orthorhombic In3Al3P3Sb2As (space group Amm2, #38) by PET-MAD-S 1.6 (machine-learned potential) -> longitudinal speed of sound in a polycrystal 4.764 km/s, transverse speed of sound in a polycrystal 2.659 km/s, elastic Debye temperature 297.8 K
LuAl3O6 (space group R3) by SevenNet-l3i5 (machine-learned potential) -> lowest optical phonon at the zone centre (negative if imaginary) 158.9 cm⁻¹
monoclinic scandium indium aluminum nitride (Sc4InAlN6) (space group C2/m, #12), -2% uniaxial strain along [001] by PBE -> volume 11 Å³ per atom
rhombohedral ordered Mg0.5Zn0.5GeO3 (space group R3, #146), on the lattice of MgZnSn2O6 by LDA -> mean distance to the nearest neighbour 1.974 Å, mean distance from the Ge site to its 6 nearest neighbours 1.971 Å
SnSi5Ge6 (space group Pm), +1.8% shear strain between [010] and [100] by PBE -> energy relative to the unstrained cell 1.217 meV/atom, shear stress 0.937 GPa
orthorhombic intermetallic PdRuFe4 (space group Cmme, #67), +2.4% biaxial strain in the (001) plane by PBE (remark: doubtful) -> energy relative to the unstrained cell 14.29 meV/atom
monoclinic ordered Zr0.5Ti0.5O2 (space group Pc, #7), on the lattice of HfZrO4 by SCAN (remark: doubtful) -> mean electron effective mass 2.30 electron masses
hexagonal intermetallic W3Mn3Pt2 (space group P-6m2, #187), +3% biaxial strain in the (11-20) plane, other dimensions held by PBEsol -> mean distance to the nearest neighbour 2.593 Å, shortest distance from Mn to its first shell of neighbours 2.467 Å, longest distance from Mn to its first shell of neighbours 3.107 Å
PbSiC2 (space group P3m1), -1% biaxial strain in the (10-10) plane by PET-OMat-S (machine-learned potential) (remark: without LO-TO splitting) -> highest zone-center phonon frequency 791 cm⁻¹
tetragonal lanthanum titanium tantalum oxide (LaTi2TaO8) (space group I-4m2, #119) by SevenNet-l3i5 (machine-learned potential) -> lowest optical phonon at the zone centre (negative if imaginary) 77.48 cm⁻¹
rhombohedral nickel titanium silicide (Ni4TiSi3) (space group R3, #146) by MACE-MPA-0 (machine-learned potential) -> lowest optical phonon at the zone centre (negative if imaginary) 83.25 cm⁻¹
cubic Na2MoO4, +2% biaxial strain in the (001) plane by PBEsol -> energy relative to the unstrained cell 3.434 meV/atom, mean in-plane stress, positive in tension 1.973 GPa
gallium nitride (GaN) by PBE -> bulk modulus 171 GPa [observed: bulk modulus 207 GPa (wurtzite, single crystal, X-ray diffraction)]
Y2O2Se (space group P-3m1), +2% uniaxial strain along [0001] by PBE (remark: without LO-TO splitting) -> highest zone-center phonon frequency 437 cm⁻¹
orthorhombic ruthenium cobalt boride (RuCoB) (space group Fmmm, #69) by PBE -> formation energy -0.1 eV per atom
orthorhombic hafnium zirconium tin oxide (HfZr2SnO8) (space group Amm2, #38), +4.5% shear strain between [001] and [100] by PBEsol -> mean electron effective mass 0.54 electron masses
orthorhombic intermetallic TiTaRuCo5 (space group Pmm2, #25), +2% biaxial strain in the (100) plane by r2SCAN+rVV10 -> density of states within about 0.2 eV of the Fermi level 0.977 states/eV per atom
Sb2Se3, two-dimensional structure, +2% biaxial strain in its plane by MS2 -> ionization potential 5.4 eV
SnGe7SSe7 (space group Pm), +0.75% uniaxial strain along [001] by optB88-vdW -> hole mass (harmonic mean over directions) 0.397 m_e
rhombohedral ordered BiSbS1.5Te1.5 (space group R3m, #160), +2% biaxial strain in the (001) plane by PBE+D3(BJ) -> lattice constant a 4.218 Å, lattice constant c 55.81 Å, density 6.606 g/cm³, mean distance to the nearest neighbour 2.930 Å, shortest distance from Bi to its first shell of neighbours 2.785 Å, longest distance from Bi to its first shell of neighbours 3.043 Å
V2Mn9FeO16 (space group C2/m) by PBE+U -> volume 12 Å³ per atom
hexagonal calcium zinc bismuth fluoride (CaZnBiF) (space group P-6m2, #187), at 6 GPa by LDA -> volume 26 Å³ per atom
trigonal ordered WTaS1.5Se2.5 (space group P3m1, #156) by optB88-vdW -> density of states within about 0.4 eV of the Fermi level 0.365 states/eV per atom
trigonal zinc fluoride (ZnF2) (space group P3121, #152) by GLLB-SC -> mean electron effective mass 0.62 electron masses
HgZnSeTe (space group P3m1) by PBE -> formation energy -0.4 eV per atom
Li5PS4Cl2 (space group Amm2), +1.5% uniaxial strain along [010], other dimensions held by PBE -> energy relative to the unstrained cell 0.656 meV/atom, uniaxial stress, positive in tension 0.746 GPa
monoclinic ordered WSe1.5Te0.5 (space group P21/m, #11) by PBE+D3(BJ) -> mean electron effective mass 0.56 electron masses
2H-WSe2 (space group P63/mmc, #194), +1.6% uniaxial strain along [1-100], other dimensions held by vdW-DF-cx (remark: without LO-TO splitting) -> highest zone-center phonon frequency 295 cm⁻¹ [observed: unstrained WSe2 (P63/mmc): highest zone-centre phonon 310 cm⁻¹ (resonant Raman scattering)]
cubic protactinium antimonide (Pa3Sb4) (space group I-43d, #220), +1% uniaxial strain along [110] by r²SCAN -> density 10.21 g/cm³, mean distance to the nearest neighbour 3.118 Å, shortest distance from Sb to its first shell of neighbours 3.115 Å, longest distance from Sb to its first shell of neighbours 3.462 Å, mean transverse strain -0.293 %
orthorhombic lead hafnium tin oxide (Pb2HfSnO6) (space group Pmm2, #25) by PBE -> volume 14 Å³ per atom
ordered Bi2S1.5Te1.5, two-dimensional structure, +2.4% biaxial strain in its plane by PBE+D3(BJ) -> mean electron effective mass 0.13 electron masses
tin molybdenum sulfide (SnMoS4), two-dimensional structure by PBEsol -> density of states within about 0.2 eV of the Fermi level 0.381 states/eV per atom